Calculated properties

Formula & Space group & Theory & Atomic volume [Å³/atom] & measured \\
\hline
CuO3Sr2 & Immm, #71 & r2SCAN meta-GGA & 14.5 & volume 14.54 Å³/atom (diffraction) \\
AgAl4Ni3 & Im-3m, #229 & HSE03 & 12.9 & - \\